CoRe2O8 (P-3m1): theory against experiment

Lattice constant a. Measurements give 5.729 Å (trigonal) and 5.731 Å (single crystal, 295 K, single-crystal X-ray diffraction). Calculations give 5.681 Å with r²SCAN+rVV10.

Net moment. Experiment gives 0.1818 μB (saturation moment per atom, powder, 2 K, VSM M-H curve to 9 T). Calculations give 0.273 μB/atom with r²SCAN+rVV10, 0.273 μB/atom with LDA, 0.273 μB/atom with rev-vdW-DF2, 0.273 μB/atom with OFR2 and 0.273 μB/atom with r²SCAN+U+rVV10.

Lattice constant c. Measurements give 6.12 Å (single crystal, 295 K, single-crystal X-ray diffraction) and 6.12 Å (trigonal). Calculations give 5.888 Å with r²SCAN+rVV10.